DFT results

- Sc$_2$InN$_3$ (space group #164): HSEsol calculated bandgap energy 2.08 eV
- Pb2Si (space group Imm2), +1.5% uniaxial strain along [100], other dimensions held: DFT (PBE) calculated bandgap energy 0.00 eV
- HfZrN$_2$ (space group #187), -0.8% biaxial strain parallel to (0001): TPSS calculated bandgap energy 0.00 eV
- PdRuOs$_4$ (space group #67), lattice parameters set to PdRuFe$_4$ values: r2SCAN meta-GGA calculated bandgap energy 0.00 eV
- WMo6C7 (space group P-6m2): DFT (PBEsol) calculated bandgap energy 0.00 eV
- TiSiN$_2$O (space group #9), under uniaxial strain of -0.5% in the [001] direction: HSEsol calculated bandgap energy 3.78 eV
- GeSe (space group #194): LDA+SOC calculated bandgap energy 0.00 eV; vs observed: GeSe (Pnma): band gap 1.0 eV (single crystal, optical absorption)
- AgCu (space group #123), under uniaxial strain of +3% in the [001] direction: DFT (PBEsol) calculated bandgap energy 0.00 eV
- α-MgCl$_2$ (space group #166), biaxially strained by +2.4% in the (0001) plane, cell otherwise fixed: GW (G0W0 from PBE) calculated bandgap energy 7.86 eV; vs observed: unstrained MgCl2 (R-3m): band gap 7.5 eV (estimated from Cl K X-ray emission and absorption spectra)
- PbSnSe$_2$ (space group #166), lattice parameters set to PbSnS$_2$ values: HSE06 hybrid DFT (remark: doubtful: the step to a band edge, which was taken from another method's bands, may not hold here) calculated bandgap energy 0.00 eV
- CrSBr (space group #59), under uniaxial strain of -1.6% in the [001] direction: rev-vdW-DF2 calculated bandgap energy 0.23 eV; vs observed: unstrained CrSBr (Pmmn): optical gap 1.37 eV (20 K, exciton resonance from polarised reflectance)
- WO$_3$ (space group #221), +3% axial strain along [111] at fixed cross-section: DFT (PBE) calculated bandgap energy 0.59 eV; vs observed: WO3 (P21/c): band gap 2.7 eV (n-type)